[GGA-PBE] Ta₃V₇Si₆ (#189): average volume per atom = 14.1 Å3/atom
[r²SCAN] hexagonal GaInO3 (P63/mmc): average volume per atom = 11.5 Å3/atom; vs measured: volume 11.42 Å³/atom (diffraction)
[GLLB-SC] CdMgTe₂ (#156), under biaxial strain of -0.8% in the (0001) plane: electron band mass = 0.15 m_0
[GGA-PBEsol] orthorhombic ZnSiN₂, under biaxial strain of +0.5% in the (001) plane: harmonic mean of the directional hole effective masses = 1.155 m_0, ΔE vs. the undeformed cell = 0.556 meV/atom, mean in-plane stress σ_∥ (positive = tensile) = 2.256 GPa
[GGA-PBE] HfNbSi₂ (#166): electronic DOS in a window of about ±0.2 eV centered on the Fermi energy = 0.570 states/eV per atom, average Fermi velocity = 4.008 10⁵ m/s
[LDA] W₃MoSe₄Te₄ (#6) (remark: doubtful: it includes the strain energy of another functional's geometry): formation enthalpy = -0.31 eV per atom
[GW (G0W0@PBE)] HfO2 (P42/nmc): calculated direct gap E_g,dir = 6.393 eV; vs measured: HfO2 (monoclinic, P21/c): smallest direct gap 5.61 eV (powder, 300 K, diffuse reflectance)
[GGA-PBEsol] YAlO3 (R-3c): electron band mass = 1.06 m_0
[GGA-PBEsol] beta-CsPbI₃: harmonic mean of the directional hole effective masses = 0.189 m_0
[rigid-ion Morse (force field)] cubic SrTiO₃, strained +0.75% in shear between [110] and [001]: min. optical phonon freq. at Γ (imag. as negative) = 166.6 cm^-1
[rigid-ion Morse (force field)] GeSi₂O₆ (#5), under uniaxial strain of +3% in the [100] direction: average volume per atom = 14.0 Å3/atom
[r²SCAN] AgAlSeS (I212121): formation enthalpy = -0.83 eV per atom
[GGA-PBEsol] InGaN₂ (#156), strained +1.2% in shear between [0001] and [1-100]: calculated energy gap = 0.30 eV; vs measured: In0.5Ga0.5N (alloy, wurtzite, P63mc): band gap 1.75 eV (film, 295 K, optical absorption)
[r²SCAN] Cu₂VN₂Br (#187): electronic DOS in a window of about ±0.2 eV centered on the Fermi energy = 0.427 states/eV per atom, degree of spin polarisation around E_F = 7.12 %, largest atomic spin magnetic moment = 0.833 μB
[GGA-PBE] Sc₈AlBN₁₀ (#166): formation enthalpy = -1.44 eV per atom
[GGA-PBE] Nb₂Se₃ (#11), under uniaxial strain of -1.2% in the [100] direction: unit-cell edge length a = 6.562 Å, lattice constant b = 3.447 Å, c = 9.319 Å, crystal density = 6.859 g/cm³, average nearest-neighbor distance = 2.586 Å, shortest bond length from Se to its first coordination sphere = 2.523 Å; vs measured: Nb2Se3 (P21/m): a = 6.503, b = 3.434, c = 9.215 Å (diffraction, on the paper's own axes); unstrained Nb2Se3 (Mo2S3 type, P21/m): density 7.012 g/cm³ (X-ray density, X-ray diffraction)
[r²SCAN] palmierite-type Ba₃Nb₂O₈, under uniaxial strain of +3% in the [1-100] direction: ΔE vs. the undeformed cell = 2.954 meV/atom, σ_uniaxial (tensile > 0) = 1.975 GPa
[GGA-PBE] SiGeO₄ (#65): calculated direct gap E_g,dir = 2.696 eV
[mBJ] Ni₃TeO₆ (#146), in the ferromagnetic phase: largest atomic spin magnetic moment = 1.807 μB; vs measured: Ni3TeO6 (R3): ordered moment 1.93 μB (for Ni, taken as equal on the three Ni sites, at 1.5 K, by neutron diffraction, on a powder)
[SevenNet-l3i5 (machine-learned potential)] Li₅ClBr₄ (#139): c44 = 18.51 GPa, Poisson's ratio ν_H in the Hill approximation = 0.262, longitudinal wave velocity of the polycrystalline aggregate = 3.925 km s⁻¹, transverse wave speed c_T in a polycrystalline solid = 2.228 km s⁻¹, Debye characteristic temperature from elastic data = 270.3 K
[r²SCAN] TiIr₂NbO₈ (#65), at 8 GPa: average volume per atom = 10.7 Å3/atom
[revPBE] delta-AuSn (P63/mmc): electronic DOS in a window of about ±0.2 eV centered on the Fermi energy = 0.317 states/eV per atom, average Fermi velocity = 11.41 10⁵ m/s
[GFN1-xTB (tight binding)] Ga₄AlP₅ (#44), under biaxial strain of -3.6% in the (001) plane: average volume per atom = 21.4 Å3/atom
[revPBE] BaCaZr₂O₆ (#6): calculated energy gap = 3.00 eV